Q: What does r2SCAN meta-GGA give for BaMnO3 (P63mc) (spins ferromagnetic)?
A: The maximum spin magnetic moment on a single atom is 2.780 Bohr magnetons.
In the lab, BaMnO3 (P63/mmc) shows an ordered moment of 1.31 μB (for Mn, 1.7 K, neutron powder diffraction).

Q: What does LDA+U give for Mn5SbO12 (C2/m) (+2.4% biaxial strain in the (001) plane)?
A: The maximum spin magnetic moment on a single atom is 3.468 Bohr magnetons.

Q: What does PBE+U give for EuBF4Cl (Pmn21)?
A: The maximum spin magnetic moment on a single atom is 6.740 Bohr magnetons.

Task: estimate the DFT (PBE) result for Gd2CuO4 (I4/mmm) (+1.5% biaxial strain in the (001) plane).
Answer: maximum spin magnetic moment on a single atom 6.770 Bohr magnetons, strain energy per atom 6.515 meV per atom and average in-plane stress (tensile positive) 5.527 GPa

Task: estimate the DFT (PBEsol) result for spinel MnRh2O4 (+2.4% biaxial strain in the (001) plane, other dimensions held).
Answer: maximum spin magnetic moment on a single atom 4.243 Bohr magnetons and average in-plane stress (tensile positive) 8.920 GPa

Q: What does r2SCAN meta-GGA give for Hf2TiVO8 (Cm) (+2% biaxial strain in the (100) plane)?
A: The maximum spin magnetic moment on a single atom is 0.744 Bohr magnetons, the strain energy per atom is 8.418 meV per atom and the average in-plane stress (tensile positive) is 5.084 GPa.

Task: estimate the r2SCAN meta-GGA result for Hg2CrOF5 (P31).
Answer: maximum spin magnetic moment on a single atom 2.860 Bohr magnetons

Task: estimate the DFT (PBE) result for Li8CoO6 (P63cm) (+2% uniaxial strain along [0001], other dimensions held).
Answer: maximum spin magnetic moment on a single atom 0.706 Bohr magnetons